{"compound": "orthorhombic indium iron gallium oxide (InFe3Ga2O9)", "space_group": "No. 63", "method": "DFT (r2SCAN)", "net moment [μB per atom]": 0.00}
{"compound": "rock-salt NbC", "space_group": "Fm-3m", "observed": "shear modulus 167 GPa (average shear modulus), Young's modulus 580 GPa, C11 620 GPa (rock salt, single crystal), C12 200 GPa (rock salt, single crystal), C44 150 GPa (rock salt, single crystal), Poisson's ratio 0.22 (298 K)", "method": "PET-OMat-S (machine-learned potential)", "shear modulus (Hill average) [GPa]": 149.9, "Young's modulus (Hill average) [GPa]": 382.3, "elastic constant C11 [GPa]": 582.1, "elastic constant C12 [GPa]": 134.2, "elastic constant C44 [GPa]": 114.0, "Poisson's ratio (Hill average)": 0.275}
{"compound": "orthorhombic Ga3PSb2", "space_group": "No. 44", "system": "under biaxial strain of -3.6% in the (010) plane", "method": "DFT-PBEsol", "volume [Å³ per atom]": 24.2}
{"compound": "orthorhombic cobalt vanadium chromium carbide (CoVCrC2)", "space_group": "No. 58", "method": "DFT-PBE", "energy of formation [eV per atom]": 0.09}
{"compound": "cubic thallium bromide (TlBr)", "space_group": "No. 216", "system": "using the TlCl cell parameters", "observed": "unstrained TlBr (cubic, Pm-3m): electron mass 0.5 m_e (polaron)", "method": "DFT-PBE", "mean electron mass [electron masses]": 0.65}
{"compound": "chalcopyrite MgSiN2", "system": "under biaxial strain of -1.2% in the (001) plane", "method": "CHGNet 0.3.0 (machine-learned potential)", "volume [Å³ per atom]": 10.7}
{"compound": "α-quartz SiO2", "observed": "formation enthalpy -910.94 kJ/mol (alpha, 298 K)", "method": "revPBE", "energy of formation [eV per atom]": -2.57}
{"compound": "orthorhombic ordered Ge0.625Si0.375", "space_group": "No. 25", "method": "DFT-PBEsol", "theoretical smallest direct gap [eV]": 0.530}
{"compound": "monoclinic tin platinum telluride (SnPtTe4)", "space_group": "No. 10", "system": "-2% uniaxial strain parallel to [010]", "method": "PBE+D3(BJ)", "lattice constant a [Å]": 5.430, "lattice constant b [Å]": 4.056, "lattice constant c [Å]": 7.298, "density [g/cm³]": 8.517, "mean distance to the nearest neighbour [Å]": 2.769, "shortest distance from Sn to its first shell of neighbours [Å]": 2.960}
{"compound": "monoclinic cobalt nickel silicide (CoNi3Si4)", "space_group": "No. 6", "method": "DFT (LDA)", "density of states within about 0.2 eV of the Fermi level [states/eV per atom]": 0.277}
{"compound": "TiSiC2", "space_group": "P3m1", "system": "on the lattice of NbSiC2", "method": "DFT-PBE", "mean distance to the nearest neighbour [Å]": 1.967, "mean distance from the Ti site to its 4 nearest neighbours [Å]": 2.065}
{"compound": "monoclinic sodium copper sulfide (Na2Cu4S3)", "space_group": "No. 12", "system": "under biaxial strain of +2.4% in the (010) plane", "observed": "Na2Cu4S3 (C2/m): a = 15.63, b = 3.86, c = 10.33 Å (diffraction, on the paper's own axes); unstrained Na2Cu4S3 (Ag4K2S3 type, C2/m): density 4.45 g/cm³ (single crystal, directly measured density)", "method": "DFT (r2SCAN)", "lattice constant a [Å]": 16.36, "lattice constant b [Å]": 3.746, "lattice constant c [Å]": 10.44, "density [g/cm³]": 4.324, "mean distance to the nearest neighbour [Å]": 2.426, "shortest distance from Cu to its first shell of neighbours [Å]": 2.259}
{"compound": "hexagonal indium gallium telluride (InGaTe3)", "space_group": "No. 194", "method": "DFT-PBEsol", "energy of formation [eV per atom]": -0.07}
{"compound": "SnSi5C6", "space_group": "P3m1", "system": "+4.5% uniaxial strain along [0001], other dimensions held", "method": "HSE06@PBE", "theoretical smallest direct gap [eV]": 2.651}
{"compound": "Cs2LiGaH4F2", "space_group": "C2/m", "system": "-2% uniaxial strain along [001]", "method": "DFT-PBEsol", "volume [Å³ per atom]": 15.6}
{"compound": "orthorhombic ordered In0.5Ga0.5P0.5Sb0.5", "space_group": "No. 17", "method": "MACE-MPA-0 (machine-learned potential)", "volume [Å³ per atom]": 28.0}
{"compound": "monoclinic ordered HfVSi1.5Ge0.5", "space_group": "No. 6", "method": "DFT (r2SCAN)", "volume [Å³ per atom]": 15.4}
{"compound": "KRbAu2O4", "space_group": "Amm2", "system": "-3% biaxial strain in the (001) plane", "method": "PET-MAD-S 1.6+D3(BJ) (machine-learned potential)", "volume [Å³ per atom]": 19.1}
{"compound": "monoclinic Ta6CAsN4", "space_group": "No. 6", "system": "+2% uniaxial strain parallel to [100]", "method": "MACE-MPA-0 (machine-learned potential)", "volume [Å³ per atom]": 12.8}
{"compound": "ordered In0.5Ga0.5Te", "system": "sheet", "method": "PBE+D3(BJ)", "remark": "doubtful", "ionization potential [eV]": 5.26}
{"compound": "Pb2BiTaO6", "space_group": "R-3", "system": "+1% uniaxial strain along [11-20]", "method": "DFT-PBE", "theoretical band gap [eV]": 1.92}
{"compound": "tetragonal Mg5LaY4 intermetallic", "space_group": "No. 123", "method": "optB88-vdW", "energy of formation [eV per atom]": -0.10}
{"compound": "orthorhombic TiMoCoAl intermetallic", "space_group": "No. 47", "method": "PET-OMat-S (machine-learned potential)", "remark": "without LO-TO splitting", "top optical phonon [cm⁻¹]": 383}
{"compound": "orthorhombic Li2ScTa intermetallic", "space_group": "No. 25", "system": "+0.75% uniaxial strain parallel to [100]", "method": "vdW-DF2", "volume [Å³ per atom]": 19.8}
{"compound": "MoO3", "system": "sheet, +1.5% biaxial strain in its plane", "method": "HSE06@PBE", "theoretical band gap [eV]": 3.49}
{"compound": "B2 MgAg", "space_group": "No. 221", "method": "DFT-PBE", "density of states within about 0.2 eV of the Fermi level [states/eV per atom]": 0.286, "mean Fermi velocity [10⁵ m/s]": 12.87}
{"compound": "hexagonal zirconium nitride (ZrN)", "space_group": "No. 194", "system": "-1% uniaxial strain parallel to [1-100]", "method": "DFT-PBE", "lowest optical phonon at the zone centre (negative if imaginary) [cm⁻¹]": 169.5}
{"compound": "trigonal cobalt iridium nickel silicide (CoIrNiSi6)", "space_group": "No. 156", "method": "MACE-MPA-0 (machine-learned potential)", "remark": "without LO-TO splitting", "top optical phonon [cm⁻¹]": 360}
{"compound": "monoclinic manganese chromium oxide (MnCr2O4)", "space_group": "No. 12", "method": "DFT-PBEsol", "hole mass (harmonic mean over directions) [m_e]": 1.052, "largest spin moment on one atom [μB]": 4.163}
{"compound": "monoclinic ordered In0.5Ga0.5S0.5Te0.5", "space_group": "No. 6", "system": "under biaxial strain of +2.4% in the (001) plane", "method": "DFT (r2SCAN)", "remark": "doubtful: the k-points may have missed a band edge, or a crossing of bands", "mean electron mass [electron masses]": 0.41}
{"compound": "tetragonal gadolinium cobalt silver boride (GdCoAgB2)", "space_group": "No. 119", "system": "external pressure of 12 GPa", "method": "DFT-PBEsol", "volume [Å³ per atom]": 11.8}
{"compound": "rhombohedral CdAl4As4S", "space_group": "No. 160", "method": "DFT (LDA)", "remark": "doubtful: it includes the strain energy of another functional's geometry", "energy of formation [eV per atom]": -0.52}